At the LDA level, RuIrNiCu(110) (space group Pmm2) (8.7 Å thin film) shows a calculated band gap E_g of 0.00 eV.
According to PBE, orthorhombic CsAgCl₂(001) (5.8 Å thin film) has a calculated band gap E_g of 2.85 eV. In the lab, bulk CsAgCl2 (Cmcm) shows a band gap of 4.17 eV (powder, UV-vis absorption).
At the LAK level, CaMgF₄(010) (space group Cmmm) (10.7 Å thin film) shows a calculated band gap E_g of 6.13 eV.
At the PBEsol+D3(BJ) level, In₂AlGaAs₂Sb₂ (space group Pm) shows a calculated band gap E_g of 0.00 eV.